{"formula": "InBr", "sg": "Cmcm, #63", "xc": "DFT (r2SCAN)", "remark": "without LO-TO splitting", "highest-frequency Γ mode without LO–TO splitting [cm^-1]": 96}
{"formula": "PtPdSi", "sg": "F-43m, #216", "case": "uniaxially strained by -1.5% along [001]", "xc": "rev-vdW-DF2", "remark": "without LO-TO splitting", "highest-frequency Γ mode without LO–TO splitting [cm^-1]": 323}
{"formula": "NiAs-type MoN", "sg": "P6_3/mmc, #194", "xc": "MACE-MPA-0 (machine-learned potential)", "remark": "without LO-TO splitting", "highest-frequency Γ mode without LO–TO splitting [cm^-1]": 374}
{"formula": "Fe3Co2Ni7", "sg": "Amm2, #38", "xc": "MACE-MPA-0 (machine-learned potential)", "remark": "without LO-TO splitting", "highest-frequency Γ mode without LO–TO splitting [cm^-1]": 259}
{"formula": "La2TiMnO6", "sg": "Fm-3m", "xc": "DFT (LDA)", "remark": "without LO-TO splitting", "highest-frequency Γ mode without LO–TO splitting [cm^-1]": 782}
{"formula": "Sb2Se2Te", "sg": "R-3m, #166", "case": "(0001) biaxial strain, ε_∥ = +3%, ε_⊥ = 0", "xc": "PBE+D3(BJ)", "remark": "without LO-TO splitting", "highest-frequency Γ mode without LO–TO splitting [cm^-1]": 178}
{"formula": "WO3", "sg": "P4/nmm, #129", "case": "(001) biaxial strain, ε_∥ = -3%, ε_⊥ = 0", "xc": "DFT (PBEsol)", "remark": "without LO-TO splitting", "highest-frequency Γ mode without LO–TO splitting [cm^-1]": 1153}
{"formula": "hexagonal close-packed Pt", "xc": "PBE+rVV10L", "remark": "without LO-TO splitting", "highest-frequency Γ mode without LO–TO splitting [cm^-1]": 176}
{"formula": "GaSb", "xc": "DFT (LDA)", "remark": "without LO-TO splitting", "highest-frequency Γ mode without LO–TO splitting [cm^-1]": 226, "experimental value": "highest zone-centre phonon 225.6 cm⁻¹ (zinc blende, Raman scattering)"}
{"formula": "CuAu-I ordered GaInAs2", "case": "(001) biaxial strain, ε_∥ = +1%, ε_⊥ = 0", "xc": "PET-OMat-S (machine-learned potential)", "remark": "without LO-TO splitting", "highest-frequency Γ mode without LO–TO splitting [cm^-1]": 223}
{"formula": "HfTi3Si3Ge", "sg": "Pm, #6", "xc": "PET-OMAD-S (machine-learned potential)", "remark": "without LO-TO splitting", "highest-frequency Γ mode without LO–TO splitting [cm^-1]": 438}
{"formula": "Mn6ZnGeC2", "sg": "P4/mmm, #123", "xc": "SevenNet-l3i5 (machine-learned potential)", "remark": "without LO-TO splitting", "highest-frequency Γ mode without LO–TO splitting [cm^-1]": 831}
{"formula": "CdI2-type PtSe2", "case": "(0001) in-plane biaxial strain of -1.2%", "xc": "PBE+D3(BJ)", "remark": "without LO-TO splitting", "highest-frequency Γ mode without LO–TO splitting [cm^-1]": 219}
{"formula": "ZrTiS2Se2", "sg": "P3m1, #156", "xc": "optB88-vdW", "remark": "without LO-TO splitting", "highest-frequency Γ mode without LO–TO splitting [cm^-1]": 331}
{"formula": "YNi2Si2", "sg": "I4/mmm, #139", "case": "with the lattice vectors of YPd2Si2", "xc": "DFT (PBEsol)", "remark": "without LO-TO splitting", "highest-frequency Γ mode without LO–TO splitting [cm^-1]": 302}
{"formula": "diamond (C)", "case": "(111) in-plane biaxial strain of -1%", "xc": "DFT (PBE)", "remark": "without LO-TO splitting", "highest-frequency Γ mode without LO–TO splitting [cm^-1]": 1329, "experimental value": "unstrained C (diamond, Fd-3m): highest zone-centre phonon 1332 cm⁻¹ (single crystal, T2g, Raman)"}